Computed values

- ferroelectric lithium niobate (11-20) surface (R3c, no. 161), 5.1 Å thick film: PBEsol calculated VBM–CBM gap 3.56 eV; vs experiment: bulk LiNbO3 (trigonal, R3c): band gap 4.0 eV
- Sn2CdPb3Se6 (Cmmm, no. 65): LDA calculated VBM–CBM gap 0.00 eV
- Si5C4Ge (I-4, no. 82): PBE calculated VBM–CBM gap 0.89 eV
- Zn2CdS2Se (100) surface (Imm2, no. 44), 5.9 Å thick film: HSE06@PBE calculated VBM–CBM gap 2.92 eV
- zinc-blende GaN (F-43m), (110) surface, 9.5 Å film: PW91 calculated VBM–CBM gap 1.63 eV; vs experiment: bulk GaN (β, F-43m): band gap 3.23 eV (300 K, direct)
- BAlN2 (010) surface (Pmn2_1, no. 31), 5.0 Å thick film: RPBE calculated VBM–CBM gap 0.00 eV
- argutite (germania), (001) slab, 7.3 Å thick film: PBE+D3 calculated VBM–CBM gap 0.50 eV; vs experiment: bulk GeO2 (rutile, P42/mnm): optical gap 5.35 eV (direct-allowed transition)
- PdTiSi2 (010) surface (Pmc2_1, no. 26), 9.5 Å thick film: MS2 calculated VBM–CBM gap 0.00 eV
- GeSi2N4 (010) surface (P2_1/m, no. 11), 7.4 Å thick film: PBE calculated VBM–CBM gap 1.10 eV
- Cd3ZnSe4 (I-42m, no. 121), nanosheet, 3 monolayers: rVV10 calculated VBM–CBM gap 1.00 eV
- diamond cubic silicon: HSEsol calculated VBM–CBM gap 1.13 eV; vs experiment: band gap 1.11 eV (300 K)
- Hf2PS2Cl (Pm, no. 6): HSE06@PBE calculated VBM–CBM gap 0.92 eV
- yttrium niobate (100) surface (P2_1, no. 4), 5.2 Å thick film: PBE calculated VBM–CBM gap 2.80 eV; vs experiment: bulk YNbO4 (C2/c): band gap 4.4 eV (transmittance)
- chalcopyrite-type zinc germanium phosphide: HSE03 calculated VBM–CBM gap 1.78 eV; vs experiment: band gap 2.0 eV (single crystal, absorption edge and electroreflectance)
- MoSeTe (P3m1, no. 156), nanosheet, 2 monolayers: PBE+D3(BJ) calculated VBM–CBM gap 0.74 eV
- TiSi, (001) film, about 10 Å thick, with Al for the outermost Si: PBEsol calculated VBM–CBM gap 0.00 eV
- wurtzite boron nitride (10-10) surface, 4.4 Å thick film: PBE calculated VBM–CBM gap 4.53 eV; vs experiment: bulk BN (phase not stated): band gap 6.4 eV (300 K, indirect)
- Zr2N (P42/mnm), (001) surface, 8.2 Å film: PW91 calculated VBM–CBM gap 0.00 eV
- BiSeCl (Pnma): LDA calculated VBM–CBM gap 1.41 eV
- AuZn (P63/mmc), (10-10) surface, 10.2 Å film: RPBE calculated VBM–CBM gap 0.00 eV; vs experiment: bulk AuZn (CsCl type, Pm-3m): band gap 0 eV (a metal, no gap)
- SnNiCu2 (Pmn2_1, no. 31): PBE calculated VBM–CBM gap 0.00 eV
- Pb5S4Te (110) surface (I4/m, no. 87), 6.7 Å thick film: PBE calculated VBM–CBM gap 0.79 eV
- CuCoCr (100) surface (Imm2, no. 44), 3.7 Å thick film: optB88-vdW (remark: doubtful) calculated VBM–CBM gap 0.00 eV
- zinc-blende indium arsenide (110) surface (F-43m, no. 216), 10.9 Å thick film: HSE06+D3(BJ) calculated VBM–CBM gap 1.18 eV; vs experiment: bulk InAs (zincblende, F-43m): band gap 0.35 eV (300 K)